quadruple perovskite TbCu3Fe4O12: calculated and measured properties

Néel temperature: experiment: 240 K (A-site-ordered quadruple perovskite, coincides with Cu-Fe charge-transfer transition) | calculated: r2SCAN linear response, Monte Carlo 606 K
Volume: experiment: 9.81 Å³/atom (300 K, diffraction); 10.00 Å³/atom (100 K, diffraction) | calculated: r2SCAN+U 9.99 Å³/atom